First-principles data

compound, space group, system, measured, functional, remark, result
Li2NbOF5, P31, -, -, DFT-LDA, -, theoretical direct band gap 4.186 eV
tetragonal PbSi9, No. 82, -, -, GLLB-SC, -, conduction-band effective mass 0.27 m_e
WSSe, -, "two-dimensional crystal, isotropic in-plane strain of -1.5%", -, DFT (PBEsol), -, mean nearest-neighbour distance 2.435 Å; vertical height h between the lowest and highest atoms 3.280 Å; smallest first-neighbour distance of selenium 2.513 Å; longest Se bond length in the first coordination shell 2.513 Å
cristobalite-type BPO4, -, -, "bulk modulus 56 GPa (powder, high-pressure X-ray diffraction)", DFT (r2SCAN), -, K0 64 GPa
BiIn2SbTe6, -, "two-dimensional crystal, uniaxially strained by +1% along a shortest lattice vector", -, HSEsol, -, theoretical energy gap 0.32 eV
trigonal Hf3Mo2WC3N3, No. 157, -, -, DFT (PBEsol), -, "near-Fermi-level density of states (DOS, window half-width ≈ 0.4 eV) 0.362 states/eV per atom"
tetragonal CsKMgSe2, No. 115, in the CsKMgTe2 lattice, -, DFT-LDA, doubtful, harmonic average of the effective mass of holes over crystal directions 1.753 m_e
Pb3Zr2TiO9, Amm2, -, -, DFT (r2SCAN), -, cell volume per atom 14.0 Å3/atom
Ni, Fm-3m, -, "ordered moment 0.62 μB (for Ni, neutron scattering)", DFT (r2SCAN), -, "near-Fermi-level density of states (DOS, window half-width ≈ 0.2 eV) 1.200 states/eV per atom; average band velocity magnitude at EF 3.628 10⁵ m/s; DOS spin polarization near EF -76.70 %; largest single-site spin moment (m_max) 0.827 μ_B"
O3-NaScO2, -, "under biaxial strain of +4.5% in the (0001) plane, other dimensions fixed", -, DFT (PBEsol), -, total (electronic + ionic) dielectric constant 25.6
cubic CsPbBr3, -, -, volume 40.45 Å³/atom (diffraction), DFT (PBE), -, cell volume per atom 43.6 Å3/atom
omega-Hf, -, -, -, DFT (r2SCAN), -, "near-Fermi-level density of states (DOS, window half-width ≈ 0.2 eV) 0.666 states/eV per atom; average band velocity magnitude at EF 3.828 10⁵ m/s"